Calculated properties

Calculations on BaFeRhP2 (I-4m2) ([001] axis strained uniaxially by -0.5%) with EV93 yield a theoretical band-gap energy of 0.00 eV.
Calculations on ordered FrNa3Te1.5Se0.5 (Fmm2) with hybrid DFT (HSE06) yield a theoretical band-gap energy of 2.08 eV.
With r²SCAN+rVV10, we obtain for SnZnSe2 (P63mc) a theoretical band-gap energy of 0.41 eV.
With hybrid DFT (HSE06), we obtain for Fe2Ga2S5 (P-3m1) (+2.4% [11-20] uniaxial strain, lateral dimensions fixed) (remark: not the ground state) a theoretical band-gap energy of 1.49 eV.
Calculations on NbMoPt6 (P-6m2) with DFT-PBEsol yield a theoretical band-gap energy of 0.00 eV.
With hybrid DFT (HSE06), we obtain for Al4PAs2Sb (P-42m) (+2.4% uniaxial strain along [110], other dimensions held) a theoretical band-gap energy of 1.23 eV.
Calculations on Sr3HgF8 (Pm-3m) with DFT (r2SCAN) yield a theoretical band-gap energy of 3.80 eV.
With DFT-PBEsol, we obtain for Co3N (P6322) ([0001] axis strained uniaxially by +0.75%) a theoretical band-gap energy of 0.00 eV.
Calculations on PbB2HfSe6 (R-3) with LAK yield a theoretical band-gap energy of 1.61 eV.
Calculations on Au4Ga3 (I4/mmm) with hybrid DFT (HSE06) yield a theoretical band-gap energy of 0.00 eV.
With SCAN, we obtain for CsAu (Cmcm) a theoretical band-gap energy of 0.54 eV. Measurements on CsAu (Pm-3m) find an optical gap of 2.5 eV (strong excitonic absorption threshold, weaker absorption at lower energies, optical absorption).
Calculations on RbBrF2 (R-3m) (-0.75% (0001) biaxial strain) with DFT (r2SCAN) yield a theoretical band-gap energy of 3.38 eV.
With hybrid DFT (HSE06), we obtain for ScWV4 (F-43m) a theoretical band-gap energy of 0.00 eV.
With MS2, we obtain for Co3PtSi4 (R3) (lattice fixed to that of Co3NiSi4) a theoretical band-gap energy of 0.00 eV.
With hybrid DFT (HSE06), we obtain for Be2SSe (I-42d) a theoretical band-gap energy of 3.72 eV.
With hybrid DFT (HSE06), we obtain for AgAu3C4N4S4 (Pm) a theoretical band-gap energy of 2.22 eV.
Calculations on Hf2ZrCo3Zn3In3 (Imm2) with DFT (r2SCAN) yield a theoretical band-gap energy of 0.00 eV.
Calculations on GeSi5 (C2/m) with hybrid DFT (HSE06) yield a theoretical band-gap energy of 1.09 eV.
With hybrid DFT (HSE06), we obtain for C15 NbCo2 (Fd-3m) (ε_biax = +3% in the (001) plane, all other strains zero) a theoretical band-gap energy of 0.00 eV. Measurements on unstrained NbCo2 (MgCu2 type, Fd-3m) find a band gap of 0 eV (a metal, no gap).
With DFT (r2SCAN), we obtain for InGa2P3 (I-4m2) (+3% biaxial strain in the (001) plane) a theoretical band-gap energy of 1.30 eV.
Calculations on KAu (P-6m2) with DD-r²SCANH yield a theoretical band-gap energy of 2.72 eV.
Calculations on La2AlZn (Cmmm) with hybrid DFT (HSE06) yield a theoretical band-gap energy of 0.00 eV.
With r²SCANh, we obtain for half-Heusler ScPdSb (F-43m) a theoretical band-gap energy of 0.65 eV. In the lab, it shows a band gap of 0.23 eV.
Calculations on Sb2Se3 (P-1) (lattice fixed to that of Sb2S3) with HSE06+D3(BJ) yield a theoretical band-gap energy of 1.48 eV. In experiments on unstrained Sb2Se3 (Pnma), the band gap is 1.2 eV (300 K).
Calculations on Ta2CuPdAl2 (C2/m) with AM05 yield a theoretical band-gap energy of 0.00 eV.
With HISS+SOC, we obtain for Cu2HgSnSe3Te (Cm) (ε_biax = -1.5% in the (010) plane, all other strains zero) (remark: doubtful) a theoretical band-gap energy of 0.54 eV.
Calculations on ScAu5 (P4/mmm) with hybrid DFT (HSE06) yield a theoretical band-gap energy of 0.00 eV.
With HISS, we obtain for ordered Ga0.8Al0.2As0.2Sb0.8 (R3m) (remark: doubtful) a theoretical band-gap energy of 0.34 eV.
Calculations on TiVRhPt (Pmmm) with DFT (r2SCAN) yield a theoretical band-gap energy of 0.00 eV.
Calculations on ordered Ga0.2Al0.8As0.8Sb0.2 (Imm2) (lattice fixed to that of InAl4As4Sb) with DFT-PBEsol yield a theoretical band-gap energy of 0.84 eV.
Calculations on LiGePSe (R3m) with hybrid DFT (HSE06) yield a theoretical band-gap energy of 0.84 eV.
Calculations on BSe (R-3m) (+1.6% biaxial strain in the (0001) plane) with DFT (LDA) yield a theoretical band-gap energy of 1.40 eV.